rhombohedral bismuth ferrite (BiFeO<sub>3</sub>) (R3c, No. 161)
functional: rSCAN
remark: not the ground state
density of states N(E) averaged over approximately E<sub>F</sub> ± 0.2 eV: 0.323 states/eV per atom
spin polarization near E<sub>F</sub>: -32.08 %
largest atomic spin magnetic moment: 3.950 Bohr magnetons
observed: ordered moment = 3.9 μB (for Fe, give or take 0.2, including the spin that spreads onto neighbouring oxygen, at 5 K, by inelastic neutron scattering, on a single crystal)

trigonal LaAsIn<sub>2</sub>O<sub>6</sub> (P-3m1, No. 164)
functional: MACE-MPA-0+D3(BJ) (machine-learned potential)
remark: without LO-TO splitting
maximum zone-center phonon frequency (no LO-TO splitting): 571 cm^-1

Cs2CdSeSO6 (R3m), at 1.5 GPa
functional: PBEsol
remark: doubtful
hole effective mass (harmonic mean over directions): 6.028 m₀

PtIrAgCu (P3m1)
functional: r²SCAN
remark: doubtful: it includes the strain energy of another functional's geometry
formation energy: 0.15 eV/atom

Al3PAsSb (Cm)
functional: MS2
calculated E<sub>g</sub>: 1.16 eV

tetragonal MgMnSe<sub>2</sub> (P-4m2, No. 115)
functional: PBE0
magnetic moment per atom: 0.00 μ_B/atom

tetragonal W<sub>2</sub>MoO<sub>9</sub> (P4/mmm, No. 123)
functional: HSE06
calculated E<sub>g</sub>^dir: 1.509 eV

NaBaTiBiO6 (F-43m)
functional: r²SCAN
average volume per atom: 13.3 Å³ per atom

rhombohedral Ru<sub>2</sub>Ir<sub>2</sub>Co (R3m, No. 160)
functional: PET-OMat-S (machine-learned potential)
formation energy: 0.06 eV/atom

In2WO6 (P42/mnm), +2% biaxial strain in the (001) plane, other dimensions held
functional: PBE
energy relative to the unstrained structure: 10.67 meV atom⁻¹
average in-plane normal stress (+ tensile, − compressive): 6.352 GPa

trigonal Re<sub>3</sub>NbS<sub>5</sub>Se<sub>3</sub> (P3m1, No. 156)
functional: rev-vdW-DF2
average volume per atom: 19.1 Å³ per atom

monoclinic ordered GeS<sub>0.5</sub>Se<sub>0.25</sub>Te<sub>0.25</sub> (Pm, No. 6)
functional: GW (G0W0@PBE)
calculated E<sub>g</sub>^dir: 1.091 eV

cubic TiCoAl<sub>2</sub> (Fm-3m, No. 225)
functional: PET-OMat-S (machine-learned potential)
average volume per atom: 13.9 Å³ per atom

monoclinic tetratantalum hafnium pentacarbide (HfTa<sub>4</sub>C<sub>5</sub>) (C2/m, No. 12), [010] axis strained uniaxially by -2.4%
functional: PBE
density of states N(E) averaged over approximately E<sub>F</sub> ± 0.2 eV: 0.269 states/eV per atom

cubic ordered Ga<sub>0.25</sub>Al<sub>0.75</sub>N (P-43m, No. 215), +5.4% [001]/[110] shear strain
functional: PBEsol
lowest q = 0 optical phonon frequency ν<sub>opt</sub> (minus sign if imaginary): 240.1 cm^-1

hexagonal ReSSe (P-6m2, No. 187)
functional: PBE+D3(BJ)
density of states N(E) averaged over approximately E<sub>F</sub> ± 0.2 eV: 0.833 states/eV per atom